Simulation summary

formula  space group  method  remark  net moment [μB per atom]  expt.
nickelphosphide (Ni3P)  -  PBE+D3  -  0.00  -
HoMnO3  P63cm  revPBE+D3  4f moments left out  0.27  -
Ni2TiSn  Fm-3m, #225  HSE06  -  0.00  -
Co3Sn2S2  R-3m  r²SCAN  -  0.14  saturation moment per atom = 0.12 μB (shandite, single crystal, 5 K, VSM hysteresis loop with fit)
Ba2Cu3O4Cl2  I4/mmm, #139  r2SCAN0  -  0.09  -
Ba2GdInSe5  Cmc2_1, #36  AM05  in its own antiferromagnetic order  0.00  -
FeSiO3  Pbca  LDA  it relaxed far from the starting structure; in its own antiferromagnetic order  0.00  -
Sr2(VO)3(SeO3)5  Pnma, #62  r2SCAN0  in its own antiferromagnetic order  0.00  -